Computed values

At the DFT (PBEsol) level, Na2SnPbI6 in No. 123 shows an electron effective mass of 0.10 m₀.
At the DFT (PBE) level, NaCo3Ge2 in No. 191 shows a formation energy from the elements of -0.02 eV per atom.
According to PBEsol+D3, Ga3P2Sb in No. 156 (-3% equibiaxial strain in (0001)) has an average DOS within approximately ±0.2 eV of the Fermi level of 0.089 states/eV per atom.
According to PBE+D3(BJ), VCl2 in No. 12 (+0.75% equibiaxial strain in (001)) has a distance from V to its farthest first-shell neighbor of 2.464 Å and a strain perpendicular to the (001) plane of -0.605 %.
According to PET-OMat-S (machine-learned potential), Si2CGe in No. 156 (+0.5% equibiaxial strain in (0001)) has an E_strain of 0.348 meV/atom and an average in-plane normal stress (+ tensile, − compressive) of 0.730 GPa.
According to DFT (PBE), ZrSiO4 in No. 119 (remark: doubtful) has an electron effective mass of 1.19 m₀.
At the DFT (PBE) level, TaPtS4 in No. 10 (remark: doubtful: it includes the strain energy of another functional's geometry) shows a formation energy from the elements of -0.63 eV per atom.
According to MACE-MPA-0 (machine-learned potential), Au3In3Sb2 in Pmm2 has a Hill-averaged shear modulus G_H of 7.99 GPa, a Hill-averaged Young's modulus of 22.79 GPa, a Poisson's ratio (Voigt–Reuss–Hill average) of 0.427, a longitudinal wave velocity of the polycrystalline aggregate of 2.595 km/s, a polycrystalline shear wave velocity of 0.926 km/s and a Debye temperature from elastic wave velocities of 105.3 K.
At the DFT (PBEsol) level, zinc-blende GaN in No. 216 (remark: without LO-TO splitting) shows a highest Γ-point phonon frequency of 534 cm⁻¹. When it is measured, the highest zone-centre phonon is 552 cm⁻¹.
At the rSCAN level, Pb2Sn4S3Se3 in No. 6 (-1% strain applied along the [001] axis) shows a cell volume per atom of 27.1 Å³ per atom.
At the DFT (PBE) level, ScVH2 in No. 47 (using the ScNbH2 cell parameters) shows an average DOS within approximately ±0.2 eV of the Fermi level of 0.624 states/eV per atom.
At the DFT (PBE) level, InAlSb2 in No. 115 (+1.6% strain applied along the [001] axis) shows an E_strain of 1.244 meV/atom and a uniaxial stress (tension positive) of 0.739 GPa.
According to DFT (PBE), MgMn5S3Se3 in P3m1 (+3% biaxial strain in the (10-10) plane, other dimensions held) has a total magnetic moment per atom of 2.08 μ_B/atom.
According to PET-OMat-S (machine-learned potential), AgTlSe in Pnma has a cell volume per atom of 25.3 Å³ per atom. As measured, it has a volume of 25.11 Å³/atom (diffraction).
At the rev-vdW-DF2 level, Pb2SSe in No. 38 shows a cell volume per atom of 27.4 Å³ per atom.
According to PET-OMat-S (machine-learned potential), In3As2Sb in No. 156 has a formation energy from the elements of -0.18 eV per atom.
According to MACE-MPA-0 (machine-learned potential), Cr3Fe3Bi2 in P-6m2 has a cell volume per atom of 16.4 Å³ per atom.
According to PET-OMat-S (machine-learned potential), Hf2TiVO8 in No. 6 (+2.25% equibiaxial strain in (010)) has a cell volume per atom of 19.3 Å³ per atom.
At the DFT (PBEsol) level, tetragonal WSi2 (under uniaxial strain of +2% in the [001] direction, other dimensions fixed) shows a ⟨d_NN⟩ of 2.620 Å, a shortest center-to-vertex distance in the Si coordination polyhedron of 2.620 Å and a distance from Si to its farthest first-shell neighbor of 2.671 Å.
At the HSE06@PBE level, Te2MoO9 in No. 164 shows a calculated minimum direct band gap of 2.343 eV.
At the DFT (PBEsol) level, SnGe in No. 186 (-1.2% strain applied along the [0001] axis) shows an average DOS within approximately ±0.2 eV of the Fermi level of 0.041 states/eV per atom.
According to DFT (PBE), a 2D form of GaCl3 has a VBM depth below vacuum of 8.00 eV.
At the rVV10 level, MoSnS4 in No. 187 shows a formation energy from the elements of -0.49 eV per atom.
At the DFT-LDA level, Sn2CGe in No. 115 (at 1.5 GPa) shows a lowest q = 0 optical phonon frequency ν_opt (minus sign if imaginary) of 80.50 cm⁻¹.
At the r2SCAN meta-GGA level, Ni3Cu5 in No. 10 (remark: doubtful: it includes the strain energy of another functional's geometry) shows a formation energy from the elements of 0.06 eV per atom.
According to DFT (PBEsol), PbSnTe2 in No. 123 (+1.5% strain applied along the [100] axis) has an E_strain of 1.151 meV/atom and a uniaxial stress (tension positive) of 0.771 GPa.
At the DFT (PBEsol) level, Pb2HfSnO6 in P4/mmm shows an electron effective mass of 0.28 m₀.
According to PBE+D3, a sheet of Al2BN3 (+1% biaxial strain in its plane) (remark: without LO-TO splitting) has a highest Γ-point phonon frequency of 1078 cm⁻¹.
At the PBE+D3(BJ) level, WMo2ReSe8 in No. 187 (+2% biaxial strain parallel to (0001), zero out-of-plane strain) shows a DOS spin polarization near E_F of 19.53 %, a highest spin magnetic moment among all atomic sites of 0.429 Bohr magnetons, an E_strain of 6.900 meV/atom and an average in-plane normal stress (+ tensile, − compressive) of 3.107 GPa.
At the HSE03 level, BaCaTi2O6 in No. 38 shows a calculated minimum direct band gap of 3.757 eV.
At the r2SCAN+rVV10 level, Heusler TaRu2Al in No. 225 shows a bulk elastic modulus of 266 GPa.
According to DFT (PBEsol), YScAuGa in F-43m has a length of lattice vector a of 6.914 Å, a crystal density of 8.051 g/cm3 and a ⟨d_NN⟩ of 2.994 Å.